crystal  symmetry  system  functional  remark  result  experiment
rutile-type IrO2  -  ε_[001] = -4.5%, uniaxial  PET-OMat-S (machine-learned potential)  -  strain energy 29.04 meV/atom; uniaxial normal stress (compression negative) -18.66 GPa  -
Cr2SbBr2I  Pmm2  -  r²SCAN+rVV10  -  density of states within about 0.2 eV of the Fermi energy 0.342 states/eV per atom; spin polarisation of the electronic states near the Fermi level 80.05 %; highest spin moment of any atom 3.658 μ_B  -
GdRh5  P6/mmm  -  PBE+U  doubtful  density of states within about 0.2 eV of the Fermi energy 1.221 states/eV per atom; spin polarisation of the electronic states near the Fermi level -2.56 %  -
CsRbGe2Cl6  P4/mmm  -  GGA-PBEsol  -  me* 0.13 m₀  -
InTlTe  Pnma  lattice parameters set to AgTlTe values  PET-MAD-S 1.6 (machine-learned potential)  -  lowest optical-branch frequency at the BZ center (negative for an imaginary mode) -27.72 1/cm  -
CuI  P3m1  -  GFN1-xTB (tight binding)  doubtful: it relaxed to a cell whose proportions differ from the given one's by over 8%  mean atomic volume 29.5 Å^3/atom  CuI (F-43m): volume = 27.74 Å³/atom (diffraction)
Sn3Ge4SeTe6  Cm  -  r²SCAN  -  cell length a 7.851 angstrom; cell length b 4.280 angstrom; c-axis lattice parameter 24.86 angstrom; ρ_calc 5.993 g cm⁻³; average distance from each atom to its closest neighbor 2.841 angstrom; angle β between the conventional lattice vectors a and c 98.38 deg  -
InGaAlAs3  P3m1  -  PET-OMAD-S (machine-learned potential)  -  incompressibility 60 GPa  -